formula	symmetry	case	functional	remark	result	experiment
titanium oxide TiO2	P4_2/nmc	-	DFT-PBE	-	volume 10.2 Å³/atom	TiO2 (P42/mnm): volume = 10.39 Å³/atom (300 K, diffraction)
GeBiSbS4	R3m	+1% (0001) biaxial strain	revTPSS	doubtful: the gap is so narrow that the bands may be inverted	hole mass (harmonic mean over directions) 0.576 m_e	-
ordered Li0.5K0.5TaO3	R3	-	DFT-r2SCAN	-	mean electron mass 0.68 m_e	-
ordered Zr0.8Hf0.2O2	R-3m	+2% (0001) biaxial strain	HSEsol	-	calculated smallest direct gap 5.276 eV	-
AgSO3	P2_1/m	-	r2SCAN+D4	-	calculated smallest direct gap 1.769 eV	-
chromium iron chloride CrFeCl4	Cm	cell parameters taken from CrFeBr4	rev-vdW-DF2	-	density of states within about 0.2 eV of the Fermi level 0.767 states/eV per atom; spin polarisation near the Fermi level -54.38 %; largest spin moment on one atom 3.645 μB	-
TiTaSi4	F222	+4.5% uniaxial strain along [100], other dimensions held	DFT-r2SCAN	-	mean distance to the nearest neighbour 2.562 Å; shortest distance from Ta to its first shell of neighbours 2.608 Å; longest distance from Ta to its first shell of neighbours 2.835 Å	-
indium gallium aluminum phosphide InGa3Al2P6	Pm	+1.5% [010] uniaxial strain	DFT-PBE	-	calculated smallest direct gap 1.514 eV	-
zinc selenide ZnSe	P6_3mc	cell parameters taken from ZnS	HSE06@PBE	-	calculated smallest direct gap 2.925 eV	unstrained ZnSe (F-43m): band gap = 2.69 eV
vanadium titanium silicide VTiSi2	Cmmm	-	PW91	doubtful: it includes the strain energy of another functional's geometry	energy of formation -0.37 eV/atom	-
BaCaHfZrO6	Pmmm	-	DFT-PBE	-	energy of formation -3.27 eV/atom	-
Zn6SSe5	P3m1	-	DFT-PBEsol	-	elastic constant C13 38.91 GPa; elastic constant C33 128.1 GPa; elastic constant C44 24.14 GPa; Poisson's ratio (Hill average) 0.310; longitudinal speed of sound in a polycrystal 4.500 km/s; transverse speed of sound in a polycrystal 2.361 km/s	-
In2GaAl2P5	R3m	-	SevenNet-l3i5 (machine-learned potential)	-	elastic constant C44 31.12 GPa; Poisson's ratio (Hill average) 0.261; Vickers hardness (empirical estimate) 5.451 GPa; longitudinal speed of sound in a polycrystal 5.505 km/s; transverse speed of sound in a polycrystal 3.130 km/s; elastic Debye temperature 364.8 K	-
ordered GeS0.5Se0.5	-	two-dimensional crystal, uniaxial Δa/a0 = +4%, with a the shortest lattice vector	DFT (LDA)	-	ionization energy 4.75 eV	-
Ge4Si	Imma	-2.25% biaxial strain in the (010) plane	GFN1-xTB (tight binding)	-	energy relative to the unstrained cell 10.02 meV/atom; mean in-plane stress, positive in tension -2.877 GPa	-
strontium lead oxide SrPbO3	Pm-3m	-	DFT-PBEsol	doubtful	density of states within about 0.2 eV of the Fermi level 0.084 states/eV per atom	-
ordered Hf0.5Ti0.5O2	P2_1	+0.5% [100] uniaxial strain	DFT-PBEsol	doubtful	mean electron mass 2.28 m_e	-
Gd2SiWO8	I-4	-	DFT-PBEsol	-	volume 11.9 Å³/atom	-
Cd2AsCl	R3m	-2.4% (0001) biaxial strain	DFT-PBEsol	-	strain normal to the (0001) plane 2.429 %	-
ordered LiZn0.5Cd0.5P	P-4m2	-2% [100] uniaxial strain	CHGNet 0.3.0 (machine-learned potential)	-	energy relative to the unstrained cell 0.640 meV/atom; uniaxial stress, positive in tension -0.672 GPa	-
B2 NiZn	-	-	revTPSS	-	calculated band gap 0.00 eV	-
GdC2	I4/mmm	-	DFT-PBEsol	not the ground state	density 7.189 g/cm³; mean distance to the nearest neighbour 1.687 Å; lattice constant a 3.670 Å; lattice constant c 6.219 Å; mean distance from the Gd site to its 10 nearest neighbours 2.632 Å	density = 6.93 g/cm³ (CaC2 type), a = 3.718, c = 6.275 Å (diffraction)
ScB3N4	Imm2	-	PBE+D3(BJ)	-	density of states within about 0.2 eV of the Fermi level 0.191 states/eV per atom	-
BAs	P6_3/mmc	+1.5% (0001) biaxial strain	r2SCAN+rVV10	-	lowest optical phonon at the zone centre (negative if imaginary) 27.46 cm⁻¹	-
monoclinic InSe	-	+1.5% (010) biaxial strain	PBE+D3	doubtful: it relaxed to a cell whose proportions differ from the given one's by over 8%	energy relative to the unstrained cell 2.849 meV/atom; mean in-plane stress, positive in tension 1.077 GPa	-
cubic LaAlO3	-	-2% (111) biaxial strain	GW (G0W0 from PBEsol)	-	calculated smallest direct gap 4.960 eV	unstrained LaAlO3 (R-3c): band gap = 5.6 eV (single crystal, optical measurement)
Cd4P2Se	P-6m2	-	DFT-PBEsol	-	density of states within about 0.2 eV of the Fermi level 0.062 states/eV per atom	-
silver aluminum platinum oxide AgAlPt3O8	R3m	(0001) in-plane biaxial strain of +2%, no out-of-plane cell relaxation	DFT-PBEsol	-	mean distance to the nearest neighbour 2.017 Å; shortest distance from Al to its first shell of neighbours 1.973 Å; longest distance from Al to its first shell of neighbours 2.207 Å	-
delafossite AgAlO2	R-3m	-	DFT-PBE	without LO-TO splitting	top optical phonon 670 cm-1	highest zone-centre phonon = 711 cm⁻¹ (3-layer polytype, powder, Raman)
lead tin niobium oxide PbSnNb2O6	P4/mmm	+2.4% (100) biaxial strain	MACE-MPA-0 (machine-learned potential)	-	volume 14.3 Å³/atom	-
InSc3N4	P-6m2	-	DFT-PBE	-	volume 14.0 Å³/atom	-
ordered Mg0.2Hg0.2Cd0.6S	R3m	-	DFT-PBEsol	-	volume 24.5 Å³/atom	-